First-principles data

At the LDA level, BiSbP2Te6 [Cm] (remark: doubtful: the gap is so narrow that the bands may be crossed or inverted) shows a calculated E_gap of 0.12 eV. At the r²SCAN+D3(BJ) level, PtHf2Se3Te3 [No. 8] (+0.8% [100] uniaxial strain) shows a calculated E_gap of 0.45 eV. At the evGW0@r²SCAN level, NbAlO4 [No. 18] (-0.5% (100) biaxial strain) shows a calculated E_gap of 4.15 eV. At the HSE06 level, Al5Ga2Sb7 [No. 160] (+1% (0001) biaxial strain) shows a calculated E_gap of 1.07 eV. At the TM level, TiZrPtSe6 [No. 8] shows a calculated E_gap of 0.47 eV. According to HSE06+D3, C6H2B2Cl2Se4 [No. 2] (at 2 gigapascals) has a calculated E_gap of 3.73 eV. At the LAK level, HfPd3 [No. 221] shows a calculated E_gap of 0.00 eV. According to HLE17, Ag2Al3 [I4/mmm] has a calculated E_gap of 0.00 eV. Experiment gives VB2 (P6/mmm) a band gap of 0 eV (a metal, no gap). According to TM, AlB2-type VB2 [P6/mmm] has a calculated E_gap of 0.00 eV. According to DD-r²SCANH, YCl3 [Pmmn] has a calculated E_gap of 7.06 eV. Measurements on unstrained Ga2S3 (monoclinic, Cc) find a band gap of 3.05 eV (single crystal, 300 K, thermoreflectance). According to HSE06, Ga2S3 [No. 109] (uniaxially strained by +2% along [001], zero transverse strain) has a calculated E_gap of 3.61 eV. According to r²SCAN+D3(BJ), In3AlP3As [Cm] has a calculated E_gap of 1.39 eV.